PBEsol+D3 predicts that CdZn3Se2Te2 (P-4m2) has a theoretical direct band gap of 0.626 eV.

LDA gives intermetallic Mn6SnBi (P-6m2) a theoretical band-gap energy of 0.00 eV.

PBE gives the gallium aluminum phosphide GaAlP2 (P3m1) (+1% uniaxial strain along [0001], other dimensions held) a CBM effective mass of 0.30 m_e.

PBE predicts that the indium gallium antimonide In4GaSb5 (I-4m2) has an atomic volume of 35.2 A^3/atom.

MACE-MPA-0 (machine-learned potential) predicts that the titanium cobalt palladium germanide Ti3CoPd2Ge3 (Amm2) (+1% uniaxial strain along [100], other dimensions held) has an energy difference ΔE with respect to the unstrained lattice of 1.026 meV per atom and an axial stress under uniaxial loading (tensile positive) of 2.165 GPa.

GW (G0W0 from PBE) gives the magnesium zinc oxide MgZnO2 (P3m1) (+1% biaxial strain in the (0001) plane, other dimensions held) a theoretical direct band gap of 3.017 eV. Experimentally, MgZnO2 (alloy, P63mc) has a band gap of 4.5 eV (film).

PET-MAD-S 1.6 (machine-learned potential) gives the yttrium germanide YGe3 (Cmcm) (-3% biaxial strain in the (001) plane) an energy difference ΔE with respect to the unstrained lattice of 19.12 meV per atom and a direction-averaged in-plane stress σip (positive for tension) of -5.183 GPa.

PBE predicts that Ga2NP (P3m1) (-0.75% uniaxial strain along [11-20]) has an atomic volume of 16.0 A^3/atom.

PBEsol predicts that 24R-carborundum (-1.5% biaxial strain in the (0001) plane) has a direction-averaged hole mass mh (harmonic mean) of 0.721 m_e, an energy difference ΔE with respect to the unstrained lattice of 9.025 meV per atom and a direction-averaged in-plane stress σip (positive for tension) of -9.497 GPa. Experiment gives unstrained SiC (phase not stated) a hole mass of 1 m_e (mean value).

PBEsol gives Co2GeSi (Pmn21) an atomic volume of 12.0 A^3/atom.

HSE06@PBE gives the barium lead hafnium oxide BaPbHf2O6 (P4/mmm) (+3.6% shear strain between [100] and [001]) a theoretical direct band gap of 4.895 eV.

LDA gives WSe3 (P-421m) (remark: doubtful: it includes the strain energy of another functional's geometry) an energy difference ΔE with respect to the P4/ncc phase of 288.6 meV per atom.

HSE06@PBE gives Y3GaO6 (R3) a theoretical band-gap energy of 5.98 eV. In experiments on Y3GaO6 (Cmc21), the band gap is 5.49 eV (powder, UV-visible absorption).

PBE0 predicts that YAlO3 (R32) has a theoretical band-gap energy of 6.55 eV.

PBEsol predicts that the tantalum titanium carbide TaTi4C5 (R-3m) (+0.75% biaxial strain in the (0001) plane) has an a-axis lattice constant of 3.089 Å, a unit-cell edge length c of 37.21 Å, a mass per unit volume of 7.007 g/cm^3, a mean distance to the closest neighbouring atom of 2.165 Å, a distance from carbon to the closest atom in its first coordination shell of 2.150 Å and a d_max from C to its first coordination shell of 2.194 Å.

PBEsol gives a sheet of SnO (+0.5% uniaxial strain along a shortest lattice vector) an energy difference ΔE with respect to the unstrained lattice of -0.007 meV per atom and a uniaxial stress (tension positive) of 0.047 N/m.

GFN1-xTB (tight binding) predicts that Ge3Sn (R3m) (+3% uniaxial strain along [11-20]) has an energy difference ΔE with respect to the unstrained lattice of 4.895 meV per atom and an axial stress under uniaxial loading (tensile positive) of 1.836 GPa.

GW (G0W0 from PBE) gives caesium bromide (CsBr) (Fm-3m) (on the lattice of CsI) a theoretical band-gap energy of 6.68 eV. When unstrained CsBr (Pm-3m) is measured, the band gap is 7.3 eV.

AM05 gives intermetallic AgCd (Pm-3m) a density of states within about 0.2 eV of the Fermi energy of 0.256 states/eV per atom.

LDA predicts that palladium diphosphide (PdP2) (C2/c) (remark: doubtful: the gap is so narrow that the bands may be inverted) has a CBM effective mass of 0.12 m_e.

GW (G0W0 from PBE) predicts that NaLiS2 (P63/mmc) (+3% biaxial strain in the (0001) plane) has a theoretical band-gap energy of 2.77 eV.

SevenNet-l3i5 (machine-learned potential) predicts that Cs2ClBr (Fm-3m) has an atomic volume of 40.1 A^3/atom.

r²SCAN gives the zirconium tungsten titanium silicide ZrW2TiSi4 (Pm) (+1.5% biaxial strain in the (001) plane) a theoretical band-gap energy of 0.00 eV.

r²SCAN gives TiNbRu4Al2 (R-3m) (+1% biaxial strain in the (0001) plane) an a-axis lattice constant of 4.359 Å, a unit-cell edge length c of 20.97 Å, a mass per unit volume of 8.649 g/cm^3, a mean distance to the closest neighbouring atom of 2.603 Å, a distance from niobium to the closest atom in its first coordination shell of 2.625 Å and a d_max from Nb to its first coordination shell of 2.665 Å.